First-principles data

| Formula | Space group | System | Method | Result | observed |
|---|---|---|---|---|---|
| Tl2Cu2ZrSe4 | C2/m | - | DFT-r2SCAN | crystal density 7.36 g/cm^3; energy relative to the most stable decomposition products 3 meV atom⁻¹; cohesive energy of the solid 3.88 eV atom⁻¹ | - |
| NaPbBiF₆ | P3, no. 143 | - | at 0 K, r2SCAN | max. clamped EO coefficient rij 15.41 pm/V; constant-strain EO figure of merit n³r in the most favorable direction 86.2 pm/V; highest ratio of constant-strain n³r to relative permittivity along the field 1.80 pm/V | - |
| Ba₂CdCl₆ | P6̄2m, no. 189 | - | r2SCAN+rVV10 | maximum electromechanical coupling coefficient k_t² 2.8 %; maximum longitudinal piezoelectric coefficient d33 13.0 pC/N; largest e33 over all crystal orientations 0.49 C m⁻²; piezoelectric voltage coefficient g33 along the direction of its maximum 98.4 mV m/N; hydrostatic piezoelectric charge coefficient 0.0 pC/N; maximum shear piezoelectric coefficient 26.0 pC/N | - |
| Rb₂(Cl₃)(ClO₄) | I4̄2m, no. 121 | - | DFT-HSE06 | ΔEf -0.76 eV atom⁻¹ | - |
| Ba₂DyTaO₆ | I4/m, no. 87 | temperature: 800 | PET-OMat | mean linear thermal expansion coefficient from 300 to 800 K by molecular dynamics with a universal interatomic potential 9.4 ppm/°C; difference between the highest and lowest axial thermal expansion coefficients over 300–800 K from molecular dynamics with a universal machine-learning potential 0.5 ppm/°C | - |
| Ba2Sr4N3H3 | Cm | - | r2SCAN+rVV10 | volume 20.7 Å³ per atom | - |
| Li3LaI6 | C2/m | - | r2SCAN+rVV10 | volume 34.7 Å³ per atom | - |
| thulium oxyiodide | P4/nmm, no. 129 | - | optB86b-vdW | volume 22.8 Å³ per atom | volume = 23.08 Å³/atom (diffraction) |
| germanium dioxide | Pna2₁, no. 33 | - | r2SCAN+rVV10 | volume 14.7 Å³ per atom | GeO2 (P42/mnm): volume = 9.22 Å³/atom (diffraction) |
| Pd₂TiTe₂ | I4̄2d, no. 122 | - | r2SCAN+rVV10 | ΔEf -0.61 eV atom⁻¹ | - |
| Pt₂PdSi | Cmcm, no. 63 | - | DFT-r2SCAN | ΔEf -0.58 eV atom⁻¹ | - |
| Sr₃Pd₂ | P4/mbm, no. 127 | - | r2SCAN, from the optical spectrum | plasma frequency of the Drude term 1.77 eV | - |
| ZnAlSbSe | Pmm2 | - | r2SCAN+rVV10 | ΔEf -0.46 eV atom⁻¹ | - |
| RbAsF₄ | C2/c, no. 15 | - | DFT-HSE06 | calculated energy band gap 4.55 eV | - |
| HgSiSe3 | P42/mnm | - | r2SCAN+rVV10 | crystal density 5.54 g/cm^3; energy relative to the most stable decomposition products 30 meV atom⁻¹; cohesive energy of the solid 3.11 eV atom⁻¹ | - |
| β-zirconium nitride iodide | - | - | rev-vdW-DF2 | volume 21.0 Å³ per atom | - |
| Mg₃PbO | Pm3̄m, no. 221 | - | r2SCAN+rVV10 | crystal density 5.93 g/cm^3; energy relative to the most stable decomposition products 203 meV atom⁻¹; cohesive energy of the solid 3.38 eV atom⁻¹; N(EF) 0.08 per eV per atom | - |
| CsPb₂S₂F | Cm, no. 8 | - | mBJ | calculated TB-mBJ direct–fundamental bandgap difference ΔEg 0.00 eV | - |
| LuCuO2 | R-3m | - | DFT-HSE06 | calculated smallest valence-to-conduction band separation at the same k-point 4.07 eV | - |
| TiTc2Al | Fm-3m | - | DFT-r2SCAN | crystal density 7.83 g/cm^3; cohesive energy of the solid 5.61 eV atom⁻¹; N(EF) 1.188 per eV per atom | - |
| IrSbTe | P213 | - | DD-r2SCANH with spin-orbit coupling | offset of the lowest direct gap above the band gap computed with DD-r²SCANH 0.33 eV | - |
| Pd₄PtZnSe | P4/mmm, no. 123 | - | DFT-r2SCAN | crystal density 11.55 g/cm^3; energy relative to the most stable decomposition products 1 meV atom⁻¹; cohesive energy of the solid 4.07 eV atom⁻¹; N(EF) 0.22 per eV per atom | - |
| LiZnGe | P6̄m2, no. 187 | - | DFT-r2SCAN | calculated energy band gap 0.00 eV | - |
| MgGe2Se2 | P-3m1 | - | r2SCAN+rVV10 | net spin moment 0.00 Bohr magnetons per atom | - |